Simulation summary

* Bi2SSeTe in R3m: LDA hole effective mass (harmonic mean over directions) 0.179 m_e
* SnSiO4 in Cmmm: LDA cell volume per atom 10 A^3/atom
* NbTiV2Si4 in Pmmm, (010) plane strained biaxially by -1%: PET-OMat-S (machine-learned potential) total energy per atom referenced to zero strain 2.701 meV atom⁻¹, mean in-plane stress σ∥ (positive = tensile) -3.122 GPa
* NbZrCN in R3m: r²SCAN density of states N(E) averaged over approximately EF ± 0.2 eV 0.326 states/eV per atom, average band velocity magnitude at EF 6.725 10⁵ m/s
* graphite (C) in P63/mmc, -0.5% biaxial strain in the (0001) plane: r²SCAN+rVV10 εzz (z normal to the (0001) plane) -0.115 %
* GeSn3O8 in Pmmm: PBE+U hole effective mass (harmonic mean over directions) 1.582 m_e
* LaSnAlTiO6 in F-43m, uniaxial strain ∥ [001]: -1.2%: GGA-PBEsol me* 1.35 m_e
* Ba2ZrSnO6 in P4/mmm, under 8 GPa pressure, initially orthorhombic Amm2: HSE06@PBE calculated band gap Eg 5.8 eV [experiment: BaZr0.5Sn0.5O3 (alloy, Pm-3m) at ambient pressure: band gap = 4.2 eV (UV-vis diffuse reflectance at room temperature)]
* SnZnO2 in P4mm: PBE+D3(BJ) lattice parameter a 3.884 Å, length of lattice vector c 4.455 Å, mass per unit volume 5.338 g/cm³, avg. NN distance rNN 2.073 Å, minimum distance from O to its nearest neighbors 2.019 Å, longest O–neighbour distance in the first coordination sphere 2.236 Å
* ordered Si0.5Ge0.5 in P21/m, (001) plane strained biaxially by +1.2%: Tersoff (force field) (remark: without LO-TO splitting) highest-frequency Γ mode without LO–TO splitting 507 1/cm [experiment: Si0.5Ge0.5 (diamond-type random alloy, Fd-3m): highest zone-centre phonon = 490 cm⁻¹ (film, 300 K, Raman scattering)]
* InSbSeTe2, two-dimensional (2D) nanosheet: GGA-PBE avg. NN distance rNN 2.927 Å, vertical height h between the lowest and highest atoms 7.051 Å, lattice parameter a 4.216 Å, mean distance between the indium site and the 3 closest atoms 2.742 Å
* hcp copper: PET-OMAD-S (machine-learned potential) lowest q = 0 optical phonon frequency ν_opt (minus sign if imaginary) 105.2 1/cm
* In2PAs in F-43m: GGA-PBEsol mass per unit volume 5.200 g/cm³, avg. NN distance rNN 2.575 Å, lattice parameter a 11.97 Å
* WMo2S4Se2 in P3m1: GFN1-xTB (tight binding) (remark: doubtful: it relaxed to a cell whose proportions differ from the given one's by over 8%) me* 0.84 m_e
* Ba2HfTe4 in I4/mmm: GGA-PBE (remark: doubtful) density of states N(E) averaged over approximately EF ± 0.2 eV 0.084 states/eV per atom
* FeCoPdNi in Pmmm: LDA net spin moment 1.4 μ_B/atom [experiment: Fe0.25Co0.25Ni0.25Pd0.25 (alloy, Fm-3m): saturation moment per atom = 1.458 μB (50 K, isothermal magnetization curve)]